Simulation summary

PBE+U predicts that SrMn3O6 [C2/m] has a volume of 11.9 Å³ per atom.
r2SCAN meta-GGA gives RuCoNi2Si8 [Cmmm] (+0.75% biaxial strain in the (001) plane) a volume of 13.4 Å³ per atom.
PET-MAD-S 1.6+D3(BJ) (machine-learned potential) predicts that S4Se2Sn2Ti [P-3m1] (-0.8% equibiaxial strain in (0001)) has a volume of 22.5 Å³ per atom.
r2SCAN meta-GGA predicts that stannite-type Cu2GeHgS4 (+2.25% uniaxial deformation along [110]) has a volume of 20.1 Å³ per atom. When unstrained Cu2GeHgS4 (I-42m) is measured, the volume is 19.84 Å³/atom (diffraction).
PET-MAD-S 1.6 (machine-learned potential) gives HfTa2NbN4 (hafnium tantalum niobium nitride) [Cmmm] (under 4.5 GPa pressure) a volume of 10.7 Å³ per atom.
DFT (PBEsol) predicts that Cu2SnS3 [Cc] has a volume of 19.6 Å³ per atom. In experiments on it, the volume is 20.06 Å³/atom (293 K, diffraction).
DFT-LDA predicts that C54 Si2Ti [Fddd] (under 9 GPa pressure) has a volume of 12.8 Å³ per atom. Measurements on Si2Ti (Fddd) at ambient pressure find a volume of 14.14 Å³/atom (diffraction).
PET-OMAD-S (machine-learned potential) predicts that Al2Cu2Se3Te [C2] has a volume of 22.6 Å³ per atom.
PET-OMAD-S (machine-learned potential) gives ordered LiCl0.8Br0.2 [I4/mmm] (under 16 GPa pressure) a volume of 13.0 Å³ per atom.
BLYP+D3(BJ) gives beta-Mg2Si a volume of 20.3 Å³ per atom. As measured, it has a volume of 21.22 Å³/atom (diffraction).
SevenNet-0 (machine-learned potential) gives NiBi2 [C2/m] a volume of 23.9 Å³ per atom.
DFT (PBE) predicts that MgCoO2 (magnesium cobalt oxide) [Pmn21] has a volume of 12.2 Å³ per atom.
DFT (PBE) predicts that β-NaS (under 4 GPa pressure) has a volume of 20.0 Å³ per atom. In experiments on NaS (R-3m) at ambient pressure, the volume is 26.23 Å³/atom (diffraction).
optB88-vdW gives rhombohedral graphite (C) [R-3m] (started as C2/m) a volume of 8.8 Å³ per atom. In the lab, it shows a volume of 8.74 Å³/atom (diffraction).
DFT (PBEsol) gives ordered Sn0.3Si0.7 [R3m] (-0.75% equibiaxial strain in (0001)) a volume of 23.8 Å³ per atom.
DFT (PBE) gives Pt2Ni2GeSi3 [Pm] (+2.4% uniaxial strain along [001]) a volume of 14.3 Å³ per atom.
PET-MAD-S 1.6+D3(BJ) (machine-learned potential) predicts that HgZn5Te6 (mercury zinc telluride) [Cm] (-3% equibiaxial strain in (100)) has a volume of 27.8 Å³ per atom.
DFT (PBE) predicts that C6Si5Sn [P3m1] (-3% equibiaxial strain in (0001)) has a volume of 10.8 Å³ per atom.
SevenNet-l3i5 (machine-learned potential) gives CCr4N4Ti [P3m1] a volume of 8.6 Å³ per atom.
MACE-MPA-0 (machine-learned potential) predicts that WCr3O8 (tungsten chromium oxide) [Cmmm] has a volume of 10.8 Å³ per atom.
rev-vdW-DF2 predicts that Ge2SbBiO5 [P3m1] has a volume of 15.5 Å³ per atom.
PBE+D3(BJ) predicts that HgNSe3 [C2/m] has a volume of 21.4 Å³ per atom.
MACE-MPA-0 (machine-learned potential) gives ordered Si0.5Ge0.5 [P-6m2] (-1.5% equibiaxial strain in (10-10)) a volume of 21.4 Å³ per atom.
SevenNet-0+D3(BJ) (machine-learned potential) predicts that cubic perovskite YAlO3 [Pm-3m] (at 20 GPa) has a volume of 9.3 Å³ per atom. Measurements on YAlO3 (P63/mmc) at ambient pressure find a volume of 12.34 Å³/atom (diffraction).
DFT (PBEsol) predicts that CuPt-ordered InSb0.5As0.5 (+1.2% equibiaxial strain in (0001)) has a volume of 31.9 Å³ per atom.
PET-OMAD-S (machine-learned potential) predicts that Cu3PS4 [Pc] has a volume of 17.3 Å³ per atom. As measured, Cu3PS4 (Pmn21) has a volume of 17.52 Å³/atom (diffraction).
MACE-MPA-0 (machine-learned potential) predicts that LaAgO3 (lanthanum silver oxide) [Pm-3m] has a volume of 13.7 Å³ per atom.
DFT (PBE) gives HfMoN2 (hafnium molybdenum nitride) [P-3m1] a volume of 11.0 Å³ per atom.
BLYP predicts that Ca3SeSi [P3m1] has a volume of 31.0 Å³ per atom.
vdW-DF-cx predicts that BiTe (bismuth telluride) [R-3m] (-1% equibiaxial strain in (0001)) has a volume of 33.0 Å³ per atom. Measurements on unstrained BiTe (P-3m1) find a volume of 33.89 Å³/atom (diffraction).
DFT (PBEsol) gives In3Cu5O4 (indium copper oxide) [C2] (-1% equibiaxial strain in (001)) a volume of 16.1 Å³ per atom.
DFT-LDA predicts that SnMoS4 (tin molybdenum sulfide) [P-6m2] has a volume of 18.8 Å³ per atom.